Calculated properties

At the GGA-PBEsol level, orthorhombic Hf₃Pb₃C₄Ge₂ (Pmm2) shows an average volume per atom of 20.2 Å3/atom.
According to GGA-PBEsol, tetragonal UZn₂Ge₂ (I4/mmm) has an average volume per atom of 17.5 Å3/atom.
At the HSE level, monoclinic Zr₂InTe₄ (P2/m) shows an average volume per atom of 33.9 Å3/atom.
Experimentally, BiFeO3 (R3c) has a volume of 12.47 Å³/atom (295 K, diffraction). At the GGA-PBEsol level, rhombohedral BiFeO3 (R3c) shows an average volume per atom of 12.1 Å3/atom.
At the PET-MAD-S 1.6+D3(BJ) (machine-learned potential) level, monoclinic HfGeN₂O (Cc) (-1% (001) biaxial strain) shows an average volume per atom of 16.5 Å3/atom.
According to PET-MAD-S 1.6 (machine-learned potential), trigonal Ta₂TiSi₃C₆ (P3m1) has an average volume per atom of 12.0 Å3/atom.
At the GGA-PBEsol level, monoclinic Na₃BrI₂ (Cc) (ordering with P1 symmetry, 56% of pairs unlike) shows an average volume per atom of 40.4 Å3/atom.
According to rev-vdW-DF2, monoclinic W₃SSe₅ (Cm) has an average volume per atom of 20.5 Å3/atom.
According to HSE, orthorhombic La₂Fe₂CoPtB₄ (C222) (uniaxially strained by +0.75% along [001]) has an average volume per atom of 14.0 Å3/atom.
At the CHGNet 0.3.0 (machine-learned potential) level, PbNbNO2 (P4/mmm) shows an average volume per atom of 13.8 Å3/atom.
According to GGA-PBEsol, Cs2Ag2NiPdSe4 (Pmm2) has an average volume per atom of 27.1 Å3/atom.
At the PET-MAD-S 1.6 (machine-learned potential) level, tetragonal SrPbSn₂O₆ (I4̄2m) shows an average volume per atom of 13.4 Å3/atom.
Experimentally, Po (Pm-3m) has a volume of 37.43 Å³/atom (283 K, diffraction). At the HSE level, Po (P3221) shows an average volume per atom of 38.2 Å3/atom.
At the r²SCAN+D3(BJ) level, tetragonal SrHg₄Ge₃ (P4/mmm) shows an average volume per atom of 23.9 Å3/atom.
At the GGA-PBEsol level, rhombohedral SrCa₃MgIn₃ (R3̄m) (ordering with R3̄m symmetry, 50% of pairs unlike) shows an average volume per atom of 28.9 Å3/atom.
According to PET-OMat-S (machine-learned potential), TaNb2Ni2Al7 (Cm) (+3% uniaxial strain along [010]) has an average volume per atom of 15.5 Å3/atom.